Computed values

Formula & Symmetry & System & measured & Functional & Remark & Result \\
\hline
GaAl3B2As6 & P3m1 & Ge substituting for As (site 3 of 6), 1 in 24 & - & DSH & - & calculated widest gap near the Fermi level 0.528 eV; calculated gap between filled and empty levels 0.000 eV \\
AsP & - & Ge-on-As substitution in a sheet, doped with 25% germanium & - & r2SCAN+D3(BJ)-ATM & doubtful & calculated widest gap near the Fermi level 0.837 eV \\
FeSi-type RuGe & - & Ir-on-Ru substitution, on 1 of 16 sublattice sites & undoped RuGe (B20 cubic, P213): band gap = 0.15 eV (ceramic, electrical resistivity) & HSE06 & - & calculated widest gap near the Fermi level 0.415 eV; calculated gap between filled and empty levels 0.000 eV \\
Sc$_2$In$_2$GaN$_5$ & R-3m & neutral In on the Sc site, supercell size: 30 atoms & - & HSE06 & - & calculated widest gap near the Fermi level 2.772 eV; calculated gap between filled and empty levels 2.772 eV \\
Ni$_2$SiO$_4$ spinel & - & - & - & LDA+U & - & calculated widest gap near the Fermi level 3.470 eV; calculated gap between filled and empty levels 3.470 eV \\
Al$_7$NAs$_6$ & R3 & neutral As interstitial, supercell size: 42 atoms & - & HSE06 & - & calculated widest gap near the Fermi level 0.654 eV; calculated gap between filled and empty levels 0.654 eV; net spin moment of the cell 1 μB; largest spin moment on one atom 0.114 μB \\
Ga$_5$AlN$_6$ & Pmm2 & neutral O interstitial, supercell size: 48 atoms & - & B3LYP & - & calculated widest gap near the Fermi level 3.750 eV; calculated gap between filled and empty levels 3.750 eV \\
Cu2HgGeS3Te & Cm & - & - & MN12-SX & - & calculated widest gap near the Fermi level 0.762 eV; calculated gap between filled and empty levels 0.762 eV \\
In3Ga2N5 & Imm2 & O substituting for N (site 3 of 3), 1 in 15 & - & r2SCAN+rVV10 & - & calculated widest gap near the Fermi level 0.287 eV; calculated gap between filled and empty levels 0.000 eV \\
AgNCO & R3m & - & - & r2SCAN & - & calculated widest gap near the Fermi level 2.128 eV; calculated gap between filled and empty levels 2.128 eV \\
rock salt MgSe & Fm-3m & - & MgSe (zinc blende, F-43m): band gap = 4.05 eV (300 K) & MS1 & - & calculated widest gap near the Fermi level 2.405 eV; calculated gap between filled and empty levels 2.405 eV \\
Ga$_7$P$_4$As$_3$ & Cm & - & - & MVS & - & calculated widest gap near the Fermi level 1.983 eV; calculated gap between filled and empty levels 1.983 eV \\
CdZn4S2Se3 & Imm2 & - & - & HSE06 & - & calculated widest gap near the Fermi level 2.236 eV; calculated gap between filled and empty levels 2.236 eV \\
ScSbSe2Te & - & sheet & - & HSEsol & - & calculated widest gap near the Fermi level 1.481 eV; calculated gap between filled and empty levels 1.481 eV \\
Ca4Sn3GeN8 & R-3m & neutral Ca interstitial, 32-atom cell & - & DD-RSH-CAM & - & calculated widest gap near the Fermi level 1.556 eV; calculated gap between filled and empty levels 1.556 eV \\
HfSn$_3$O$_8$ & P2 & N-on-O substitution (site 4 of 4), on 1 of 16 sublattice sites & - & PBE0 & - & calculated widest gap near the Fermi level 4.001 eV; calculated gap between filled and empty levels 4.001 eV; net spin moment of the cell 1 μB; largest spin moment on one atom 0.775 μB \\
Al$_4$TiGeO$_{10}$ & Amm2 & - & - & HSE06 & - & calculated widest gap near the Fermi level 5.072 eV; calculated gap between filled and empty levels 5.072 eV \\
SnSiGe$_2$ & C222 & - & - & optB88-vdW & - & calculated widest gap near the Fermi level 0.228 eV; calculated gap between filled and empty levels 0.228 eV \\
In$_3$GaAl$_3$N$_7$ & R3m & - & - & DD-RSH-CAM & - & calculated widest gap near the Fermi level 1.889 eV; calculated gap between filled and empty levels 1.889 eV \\
Bi$_2$S$_2$Se & - & I-on-Se substitution in a sheet, on 1 of 7 sublattice sites & - & rMS-RPBEl & - & calculated widest gap near the Fermi level 1.209 eV; calculated gap between filled and empty levels 0.000 eV \\
SnSi7C8 & Fmm2 & - & - & DD-RSH-CAM & - & calculated widest gap near the Fermi level 2.317 eV; calculated gap between filled and empty levels 2.317 eV \\
Ba$_2$SiS$_4$ & Ama2 & neutral S on the Si site, supercell size: 28 atoms & - & AK13 & - & calculated widest gap near the Fermi level 1.859 eV; calculated gap between filled and empty levels 1.859 eV \\
Cd$_2$Zn$_3$SSe$_4$ & C2 & - & - & LDA & - & calculated widest gap near the Fermi level 0.881 eV; calculated gap between filled and empty levels 0.881 eV \\
Ga$_2$Te$_5$ & I4/m & - & Ga2Te5 (I4/m): smallest direct gap = 1.36 eV (film, optical absorption corrected for scattering) & LDA & - & calculated widest gap near the Fermi level 0.941 eV; calculated gap between filled and empty levels 0.941 eV \\